DFT results

[PBEsol] Cu₂ZnSnS₃Se [Cc], (001) in-plane biaxial strain of +1%: average volume per atom = 20.5 Å3/atom
[HSE06] HfNi₆Ge₆ [P6/mmm], (0001) in-plane biaxial strain of +1.5%: average volume per atom = 13.5 Å3/atom
[LDA] Sn₃Hg₃Se₅Te [P3m1] (remark: doubtful: it includes the strain energy of another functional's geometry): enthalpy of formation = -0.27 eV/atom
[SevenNet-l3i5 (machine-learned potential)] Ti₆W₅Al [Immm]: Hill shear modulus = 46.55 GPa, E_Hill = 129.0 GPa, Poisson's ratio ν_H in the Hill approximation = 0.385, polycrystalline P-wave velocity = 4.839 km s⁻¹, speed of sound (shear waves, polycrystal) = 2.091 km s⁻¹, elastic Debye temperature θ_D = 278.9 K
[HSE06] YPdSi [P6₃/mmc] (remark: without LO-TO splitting): maximum zone-center phonon frequency (no LO-TO splitting) = 304 cm⁻¹
[PBEsol] AgZnTe₂ [Amm2]: enthalpy of formation = -0.13 eV/atom
[r2SCAN] CuHg₂TlSe₄ [Cm]: average Tl-site bond length (4 nearest neighbors) = 2.723 Å
[r2SCAN] Pd₂Al₃ [P6₃/mmc]: density ρ = 5.750 g/cm3, ⟨d_NN⟩ = 2.513 Å, a = 3.885 Å, c = 12.98 Å, average Al-site bond length (first coordination sphere) = 2.786 Å; vs measured: Pd2Al3 (P-3m1): density = 6.132 g/cm³ (X-ray)
[SevenNet-l3i5 (machine-learned potential)] TiNi₅ [Cmmm]: average volume per atom = 11.4 Å3/atom
[TM] HfMo₂Se₄Te₂ [P3m1] (remark: doubtful: it includes the strain energy of another functional's geometry): enthalpy of formation = -0.71 eV/atom
[SCAN+rVV10] Zr₂Hf₂C₃N [R3̄m]: enthalpy of formation = -1.36 eV/atom
[HSE06] KRuO3 [P21/c], +1% biaxial strain in the (001) plane, other dimensions held (remark: doubtful: two programs disagree under PBEsol): largest on-site spin moment = 0.492 μB
[PBEsol] In₂AlGaSe₆ [P1]: directionally averaged hole effective mass (harmonic mean) = 0.296 m_e
[LDA] Zn6Se4TeS [C222]: average volume per atom = 21.9 Å3/atom
[GW (G₀W₀@r2SCAN)] C5H5ClIN [P21/m]: calculated minimum vertical band gap = 4.702 eV
[OFR2] D022 TaAl₃ [I4/mmm]: average volume per atom = 15.5 Å3/atom; vs measured: volume = 15.75 Å³/atom (293 K, diffraction)
[GW (G₀W₀@HSE06)] LaSeO [Cmce]: calculated bandgap = 1.99 eV
[HSE06] α-Fe₂O₃ [R3̄c]: net magnetic moment μ = 2.00 μ_B/atom; vs measured: saturation moment per atom = 0.002 μB (α (hematite), in a saturating field, along perpendicular to [111], weak ferromagnetic moment of canted antiferromagnet)
[mBEEF] CuGaTe2 [P-4m2]: average volume per atom = 27.0 Å3/atom
[PBEsol] FeCo₄In₅ [P4/mmm], -0.8% strain applied along the [110] axis: a = 3.041 Å, c = 15.91 Å, density ρ = 9.770 g/cm3, ⟨d_NN⟩ = 2.660 Å, distance from iron to the closest atom in its first coordination shell = 2.733 Å, first-shell Fe bond distance (max.) = 3.267 Å
[rev-vdW-DF2] Ba4Se3 [R-3m]: enthalpy of formation = -1.78 eV/atom
[MACE-MPA-0 (machine-learned potential)] HfHgGa₂ [P4/mmm]: elastic constant C44 = 44.64 GPa, Poisson's ratio ν_H in the Hill approximation = 0.325, polycrystalline P-wave velocity = 3.595 km s⁻¹, speed of sound (shear waves, polycrystal) = 1.830 km s⁻¹, elastic Debye temperature θ_D = 231.0 K
[HSE06] Au₂Ag₆Bi [Immm], under 6 GPa: calculated bandgap = 0.00 eV
[SCAN+rVV10] AlB₄P₃As₂ [R3m]: calculated minimum vertical band gap = 1.955 eV
[v2-sregTM] HfZr₂N [Cmc2₁], (010) in-plane biaxial strain of -1.5%: calculated bandgap = 0.00 eV
[r2SCAN] FeCoPt₅ [R3m]: density ρ = 17.86 g/cm3, ⟨d_NN⟩ = 2.633 Å, a = 2.737 Å, c = 46.88 Å, average Pt-site bond length (12 nearest neighbors) = 2.761 Å
[r2SCAN] Ag₂In₃Bi [Fmm2]: enthalpy of formation = 0.02 eV/atom
[r2SCAN] YAgSe2 [C2/m]: density ρ = 5.616 g/cm3, ⟨d_NN⟩ = 2.699 Å, a = 15.57 Å, b lattice parameter = 4.190 Å, c = 7.216 Å, cell angle beta (conventional cell) = 117.0 °; vs measured: YAgSe2 (orthorhombic, AgErSe2 type, P212121): density = 5.79 g/cm³ (X-ray density)
[PBEsol] Ta₅Se₄ [I4/m]: average volume per atom = 18.1 Å3/atom
[r2SCAN] PdIrSi₂ [P4mm]: optical reflectance for 589 nm light = 45.10 %, refractive index at a wavelength of 589 nm = 4.108, imaginary refractive index (589 nm) = 1.960, refractive index at a wavelength of 193 nm = 2.103, imaginary refractive index (193 nm) = 2.168
[PET-OMAD-S+D3(BJ) (machine-learned potential)] C₆H₁₀ClNPbS₂ [P1̄] (remark: without LO-TO splitting): maximum zone-center phonon frequency (no LO-TO splitting) = 3018 cm⁻¹
[revTPSS] Y2C electride [R-3m]: density of states within about 0.2 eV of the Fermi energy = 0.910 states/eV per atom, mean Fermi velocity ⟨v_F⟩ = 2.069 10⁵ m/s